Crystal; Symmetry; System; measured; Functional; Remark; Calculated band gap [eV]
hexagonal TiPtGa; No. 194; -; -; HISS+SOC; -; 0.00
tetragonal Zn4SeS2Te; No. 82; +2% biaxial strain parallel to (100), zero out-of-plane strain; -; HSE06; -; 2.41
orthorhombic GeClI; No. 62; using the SnClI cell parameters; -; r²SCAN+rVV10; -; 2.44
orthorhombic CsRbMgCdP2; No. 25; -; -; MS-PBEl; -; 1.15
tetragonal ZrTi2Ru3; No. 123; -; -; r2SCAN; -; 0.00
Li4SSe; P4/mmm; -; -; B1WC; -; 3.83
orthorhombic HfSi2C3; No. 25; -; -; r2SCAN; -; 0.54
orthorhombic FePt3B2; No. 42; -; -; PBEsol; -; 0.00
orthorhombic TiCuB; No. 63; -0.75% (001) biaxial strain; -; HSE06; -; 0.00
monoclinic Ba2CaNbS6; No. 12; -; -; HSE12s; -; 0.00
tetragonal VPd2Cu; No. 139; -; -; HSE06; -; 0.00
orthorhombic Mg2Cd3O5; No. 44; -; -; r²SCAN+D3(BJ)-ATM; -; 0.98
cubic Ba2LaAuO6; No. 225; -; -; HSE06; -; 3.51
orthorhombic Ga4AsP3; No. 38; -; GaP0.75As0.25 (alloy, F-43m): band gap = 2.12 eV (300 K, indirect, single-crystal epitaxial film, optical measurement); HSE06; -; 1.56
trigonal BaMgPd2Al2; No. 164; -; -; HISS+SOC; -; 0.00
Ga4SbAs3; P-43m; -; GaAs0.75Sb0.25 (alloy, F-43m): band gap = 1.08 eV (film, 300 K, photoemission); HSE06; -; 0.79
rhombohedral MgZnS2; No. 160; -; -; r²SCAN+rVV10; -; 2.99
Cd2Sn2S3Se; Cm; -; -; HISS; -; 1.77
orthorhombic BaS3; No. 41; uniaxial strain ∥ [010]: +2.4%, transverse dimensions constant; BaS3 (P-421m): band gap = 2.51 eV (nanostructure, diffuse reflectance); DD-PBE0+SOC; -; 2.71
SrNiAgGa; R3m; -; -; HSE06; -; 0.00
Co2AlSi; Fm-3m; -0.8% biaxial strain in the (110) plane; -; r²SCAN+SOC; -; 0.00
NaIrS2; R3m; -; -; HISS; -; 2.65
orthorhombic Y2AuGe; No. 38; using the Y2PdGe cell parameters; -; r2SCAN; -; 0.00
tetragonal Pb3Hf2O7; No. 139; using the Ba3Hf2O7 cell parameters; -; LDA; -; 1.98
trigonal BiSBr; No. 156; -; BiSBr (Pnma): optical gap = 1.96 eV (optical absorption); GLLB-SC; -; 3.06
ilmenite-type LiNbO3; R-3; +2% biaxial strain in the (11-20) plane; unstrained LiNbO3 (R3c): optical gap = 3.72 eV (single crystal, nominally pure, congruent composition (Li-deficient), optical transmission edge); LDA; -; 3.96
tetragonal Fe5Ni; No. 123; uniaxial [001] strain of -1.5%; -; HISS; not the ground state; 0.00
TaOsP; P-62m; -; -; PBEsol; -; 0.00
tetragonal YNiHgGe2; No. 119; +2.25% biaxial strain parallel to (001), zero out-of-plane strain; -; HSE06; -; 0.00
monoclinic Sr2Zn3CdO6; No. 5; using the Ba2Zn3CdO6 cell parameters; -; HISS+SOC; -; 3.14
VTa2B2; P4/mbm; on the lattice of VMo2B2; -; LDA; -; 0.00
orthorhombic WMoC2; No. 38; -; WMoC2 (hexagonal, P-6m2): band gap = 0 eV (a metal, no gap); SCAN; -; 0.00